Simulation summary

Pb(CO3)2 (R-3) was studied in r2SCAN, where its calculated E_g (direct) equals 2.64 eV.

Hf11Nb5N16 (Cm) was studied in r2SCAN, where its ΔE_f equals -1.72 eV/atom.

AgBO2 (Cc) was studied in r²SCANh, where its ΔE_f equals -1.64 eV/atom.

Within r2SCAN, Sc2TeS2 (Fddd) is found to have a density of 3.82 g/cm³, an E_compound − E_competing phases of 38 meV per atom and a cohesive energy E_c of 5.15 eV/atom.

Ca10Ac5P4NI20 (P1) was studied in r2SCAN, where its shear modulus G equals 7 GPa and its tensile modulus equals 17 GPa.

Within HSE06, Ge15Si8 (Pm-3n) is found to have a calculated electronic band gap of 2.19 eV.

Within HSE06, BiAlO4 (Cmmm) is found to have a calculated E_g (direct) of 1.53 eV and a calculated fundamental gap including spin–orbit effects of 1.58 eV.

Within r2SCAN, TiCd3 (P6_3/mmc) (remark: the magnetic order is undecided) is found to have a largest local moment of 1.10 μ_B, a magnetization of 0.21 T and an absolute spin polarisation at the Fermi level of 5 %.

CoIr6Al (P4/mmm) was studied in r2SCAN, where its magnetization M equals 0.35 μ_B/atom.

KTh2(PO4)3 (C2/c) was studied in r2SCAN, where its volume equals 13.5 Å³/atom. Experiment gives it a volume of 13.34 Å³/atom (diffraction).

Within r2SCAN, MnAuTe4 (P2_1/c) is found to have a shear modulus G of 14 GPa and a tensile modulus of 39 GPa.

Hf8B4O3 (R-3m) was studied in r2SCAN, where its shear modulus G equals 100 GPa and its tensile modulus equals 251 GPa.

BeZnAsI (Pna2_1) was studied in r²SCAN+rVV10, where its density equals 4.86 g/cm³, its E_compound − E_competing phases equals 47 meV per atom and its cohesive energy E_c equals 2.85 eV/atom.

a (010)-oriented Sr2PtO3 surface (Ama2) was studied in r²SCAN+rVV10, where its ionization potential (IP) equals 2.30 eV.

Within r2SCAN, TaRe2C2 (P6_3/mmc) (face: (0 0 1), rich: C) is found to have an E_surf of the energetically preferred (001) termination in the C-rich limit of 3.53 J m⁻².

Within r²SCAN+U, K2CoTe3O12 (R-3m) is found to have a largest local moment of 0.97 μ_B, a magnetization of 0.00 T and an E(lowest non-FM order) − E(FM) of -2 meV per magnetic atom.